DFT results

K6MnCl8 [Fm-3m] by PBE+U → largest spin moment on one atom 4.662 μB
ordered Ge0.5Sn0.5O2 [P6_3mc, No. 186], on the lattice of GeTiO4 by r²SCAN (remark: doubtful) → hole mass (harmonic mean over directions) 2.969 m_e
W3MoSe3Te5 [Pm], +1.6% uniaxial strain along [010] by PBE+D3(BJ) → density of states within about 0.4 eV of the Fermi level 0.294 states/eV per atom, energy relative to the unstrained cell 1.984 meV/atom, uniaxial stress, positive in tension 1.795 GPa
Mn3Se2 [P4mm, No. 99] by PBE → density of states within about 0.2 eV of the Fermi level 0.629 states/eV per atom, spin polarisation near the Fermi level 38.49 %, largest spin moment on one atom 4.109 μB
cubic F6K2Si [Fm-3m, No. 225], -0.8% uniaxial strain along [001] by PET-OMat-S (machine-learned potential) → volume 15.6 Å³/atom; vs experiment: unstrained F6K2Si (Fm-3m): volume = 14.47 Å³/atom (diffraction)
ZrHfSi2 [Pm] by rSCAN (remark: doubtful: it includes the strain energy of another functional's geometry) → formation energy -0.93 eV/atom
tetragonal H2Mg by r²SCAN → formation energy -0.26 eV/atom; vs experiment: formation enthalpy = -0.258 eV/atom
Al3La2O9Y [P4/mmm, No. 123], +1.5% biaxial strain in the (001) plane, other dimensions held by PBEsol → mean electron effective mass 0.52 m_e
CoCuFe3Pd [Amm2, No. 38] by PET-OMat-S (machine-learned potential) → shear modulus (Hill average) 63.27 GPa, Young's modulus (Hill average) 165.7 GPa
CdMgTe3Zn [P3m1, No. 156], +0.5% biaxial strain in the (0001) plane by PBE (remark: doubtful) → static dielectric constant 11.0
ordered Ge0.25Si0.75 [P-4m2, No. 115] by HSE06 → calculated band gap 0.98 eV
AsBiNi5 [Fd-3m, No. 227] by PBE → volume 13.9 Å³/atom
B2NP [P3m1, No. 156], +1% uniaxial strain along [0001] by PBEsol (remark: without LO-TO splitting) → highest zone-center phonon frequency 932 cm-1
wurtzite GaN [P63mc], +3% biaxial strain in the (11-20) plane by GFN1-xTB (tight binding) → volume 13.5 Å³/atom; vs experiment: unstrained GaN (P63mc): volume = 11.52 Å³/atom (diffraction)
ordered Ga0.8Al0.2As [I-4m2, No. 119] by LDA (remark: without LO-TO splitting) → highest zone-center phonon frequency 386 cm-1
CaGaO6SrTa [I-4, No. 82], +1.2% biaxial strain in the (001) plane by PBEsol → calculated smallest direct gap 4.215 eV